DFT-r2SCAN gives rutile TiO2 a V/N of 10.4 Å3/atom. Measurements on it find a volume of 10.39 Å³/atom (diffraction).

DFT-r2SCAN gives KCN5O2 (Cc, no. 9) a calculated min. direct gap of 3.105 eV.

PET-OMat-S (machine-learned potential) gives Ce5P4S (Immm) (remark: without LO-TO splitting) a highest phonon wavenumber at q = 0 (without LO–TO splitting) of 259 cm^-1.

DFT-PBEsol predicts that NiZn2Cu5 (Pmmm, no. 47) has a density of electronic states g(E) within roughly 0.2 eV on either side of the Fermi level of 0.376 states/eV per atom.